We ran HSE06 hybrid DFT on ordered In0.2Al0.8P0.8Sb0.2 [R3m, No. 160] (+3% biaxial strain parallel to (0001)) and found that its computed lowest direct band-gap energy E_dir is 1.305 eV, its directional harmonic mean hole mass ⟨1/m_h*⟩⁻¹ is 0.289 m_0, its total energy per atom referenced to zero strain is 20.45 meV/atom and its avg. in-plane stress (+ = tension) is 4.543 GPa.
We ran sX-LDA on C4H4Cl2 [P-1, No. 2] (at p = 3 GPa) and found that its computed lowest direct band-gap energy E_dir is 2.854 eV.
We ran HSE06 hybrid DFT on Pd2TeSeO6 [Cm, No. 8] (+2% uniaxial deformation along [010], cell otherwise fixed) and found that its computed lowest direct band-gap energy E_dir is 2.723 eV and its directional harmonic mean hole mass ⟨1/m_h*⟩⁻¹ is 2.190 m_0.
We ran DFT (PBEsol) on hexagonal LiO [P63/mmc] and found that its computed lowest direct band-gap energy E_dir is 2.146 eV. Measurements on it find an optical gap of 3.0 eV (powder, 295 K, UV/Vis diffuse reflectance).